formula & space group & functional & remark & mean atomic volume [Å3/atom] & measured \\
\hline
RuCu$_3$ & Cmmm & vdW-DF2 & - & 13.8 & - \\
Ag$_2$GeTe$_2$S & Cmc2$_1$ & DFT-LDA & - & 26.5 & - \\
Hg$_2$Zn$_3$S$_4$Se & I$\bar{4}$m2 & HSE06 hybrid DFT & - & 22.8 & - \\
D019 WCo$_3$ & - & HSEsol & doubtful & 11.2 & volume = 11.69 Å³/atom (diffraction) \\
Li$_2$GeSe$_3$ & Imm2 & HSE06 hybrid DFT & - & 23.6 & - \\
chalcopyrite CuGaS$_2$ & - & rSCAN & - & 18.7 & volume = 18.72 Å³/atom (diffraction) \\
PbTaNbO6 & Cm & SevenNet-l3i5 (machine-learned potential) & - & 15.4 & - \\
Co$_3$PtSi$_8$ & Pm$\bar{3}$m & DFT (PBEsol) & - & 13.3 & - \\